Q: What does GGA-PBEsol give for YAlN2 (P3m1)?
A: The theoretical band gap is 1.92 eV.

Task: estimate the PBE0 result for SnSi2 (P3m1).
Answer: theoretical band gap 1.10 eV

Q: What does HSE06@PBE give for an ultrathin sheet of CsF (constrained to the TlF lattice)?
A: The theoretical band gap is 5.09 eV.

Q: What does HSE06@PBE give for La4S5O (Cm)?
A: The theoretical band gap is 3.35 eV.

Task: estimate the r²SCAN result for rock-salt PbSe (Fm-3m).
Answer: theoretical band gap 0.67 eV
When PbSe (Fm-3m) is measured, the band gap is 0.28 eV (300 K).

Q: What does HSE06@PBE give for MoSSe (P-6m2) (-1.6% uniaxial strain along [1-100])?
A: The theoretical band gap is 1.21 eV.
Measurements on MoSSe (P3m1) find an optical gap of 1.78 eV (film, 1 layer, 0 K, photoluminescence of the neutral exciton).

Task: estimate the GGA-PBEsol result for Cu3TaAs2I2 (Cmm2) (pressurized to 3 GPa).
Answer: theoretical band gap 0.20 eV

Task: estimate the HSE result for GaAl5P3As3 (P3m1).
Answer: theoretical band gap 1.88 eV

Task: estimate the PBE+D3(BJ) result for MoHfS4 (P-6m2).
Answer: theoretical band gap 0.00 eV

Task: estimate the WC result for CaTa2O6 (P42/mnm) (+2.4% biaxial strain in the (100) plane).
Answer: theoretical band gap 2.49 eV
When unstrained CaTa2O6 (phase not stated) is measured, the band gap is 4.0 eV.

Task: estimate the HSE06@PBE result for Cs2SiP2 (Ibam) (uniaxial strain ∥ [010]: -0.5%).
Answer: theoretical band gap 2.08 eV

Q: What does r²SCAN give for GeSc2Se2Te2 (I-4m2) (uniaxial strain ∥ [100]: +1.5%)?
A: The theoretical band gap is 0.40 eV.